Calculated properties

formula  symmetry  system  experimental value  functional  remark  result
ErOSi  R-3m, #166  -  -  r2SCAN meta-GGA  4f moments left out  total magnetic moment per atom 0.0 μB/atom
Hf2ZrIrN  Cmcm  -  -  r2SCAN meta-GGA  -  V/N 16 Å^3/atom
CaGe2O7Zr  C2, #5  -  -  r2SCAN meta-GGA  -  degree of elongation of the equilibrium particle shape 1.069
ordered In0.5Al0.5Sb(100) slab  P-4m2, #115  -  -  DD-RSH-CAM, as a correction to r²SCAN  -  E_vac − E_CBM (DD-RSH-CAM) 3.70 eV; ionisation potential of the most stable crystal face calculated with DD-RSH-CAM 4.98 eV
AlCo3Mn2  P-3m1, #164  -  -  r2SCAN meta-GGA  -  formation energy from the elements -0.3 eV atom⁻¹
KLuO8W2  C2/c, #15  -  volume = 12.78 Å³/atom (293 K, diffraction)  r2SCAN meta-GGA  -  V/N 13 Å^3/atom
ordered CuGa0.25Al1.75O4  P2/m, #10  -  -  r²SCAN+U  -  B0 203 GPa
K5O10P3  C2/c, #15  -  K5O10P3 (phase not stated): density = 2.54 g/cm³ (298 K)  r²SCAN+rVV10  -  density ρ 2.49 g/cc; energy relative to competing phases 15 meV/atom; atomisation energy per atom 4.90 eV atom⁻¹
HgRbSb  P63/mmc, #194  -  -  r²SCAN+rVV10  -  total magnetic moment per atom 0.0 μB/atom
N6W5  P63/mcm, #193  neon in an interstitial position (Ne_i)  -  r2SCAN meta-GGA  -  binding energy (BE) of one additional Ne atom -2.81 eV; lattice volume expansion due to a single neon interstitial 5.1 Å^3; M_tot(host cell + one Ne atom) − M_tot(host cell) 0.00 μ_B
Ge6Mn6Zr  P6/mmm, #191  -  -  r2SCAN meta-GGA  -  modulus of rigidity (G) 103 GPa; Young's modulus of elasticity 249 GPa
O18SrV8  P2/c, #13  -  -  r²SCAN+U  -  B0 55 GPa
HoTe2Tl(10-17) slab  R-3m, #166  -  -  r²SCAN+rVV10  -  surface energy 0.4 J m⁻²
BeEuGd2O5  P21/c, #14  -  -  HSE06 hybrid DFT  -  computed electronic band gap 2.7 eV
PtRhSn2Sr(112) slab  P4/nmm, #129  -  -  r2SCAN meta-GGA  -  work function 3.9 eV
BaIr  R-3m, #166  -  -  r²SCAN+rVV10  -  V/N 36 Å^3/atom
NaSr2AlP3  C2/m  -  -  r²SCAN+rVV10  -  total magnetic moment per atom 0.0 μB/atom
N2Tm3  R-3m, #166  -  -  r²SCAN+D4  -  density ρ 10.46 g/cc; energy relative to competing phases 55 meV/atom; electronic DOS g(EF) 0.37 per eV per atom
MoNZr  P4/nmm, #129  -  -  r2SCAN meta-GGA  -  formation energy from the elements -1.3 eV atom⁻¹
GeLu2Rh3(01-12) slab  R-3m, #166  -  -  r2SCAN meta-GGA  -  surface energy 1.7 J m⁻²
Ti4Nb3Mo2  P-1  (22-1) surface  -  DFT (PBEsol)  -  surface energy 2.3 J m⁻²
Ra3Ta4O12  Im-3m  -  -  r2SCAN meta-GGA  -  V/N 14 Å^3/atom
wurtzite BP  P63mc, #186  -  BP (zincblende, F-43m): band gap = 2.1 eV (300 K)  evGW0  -  computed electronic band gap 2.0 eV
diaspore (AlO(OH))  Pnma  -  density = 3.4 g/cm³ (diaspore)  r2SCAN meta-GGA  -  density ρ 3.38 g/cc; energy relative to competing phases -21 meV/atom; atomisation energy per atom 5.40 eV atom⁻¹
ordered MnSb0.25As0.75  P-6m2, #187  -  -  r²SCAN+rVV10  -  computed electronic band gap 0.0 eV
CoFe4Ga2(0001) slab  R-3m, #166  -  -  r2SCAN meta-GGA  -  surface energy 1.6 J m⁻²
AgIn3Sb2Te2  P-4m2, #115  copper in an interstitial position (Cu_i)  -  a hydrogen-like model (on r²SCAN+rVV10's band mass)  a hydrogen-like estimate  donor ionization energy 0.00 eV; deepest defect transition level, from the nearer of the VBM and CBM 0.00 eV
Ca6O8Sn  Fm-3m, #225  -  -  HSE06 hybrid DFT  -  computed electronic band gap 4.9 eV
Hf3Sb  I-4, #82  ISPIN = 1  -  r2SCAN meta-GGA  -  computed electronic band gap 0.0 eV
Co4Pd3  R-3m, #166  -  -  r2SCAN meta-GGA  -  E_surf for the lowest-energy termination of the most easily formed face 1.14 J m⁻²; work function of the most stable termination of the lowest-energy surface 4.64 eV
Cu3O6Sc  P-3m1, #164  -  -  r2SCAN meta-GGA  -  V/N 11 Å^3/atom
Ba15YZr4Ti12O48  Cm  -  -  r2SCAN meta-GGA  -  modulus of rigidity (G) 85 GPa; Young's modulus of elasticity 210 GPa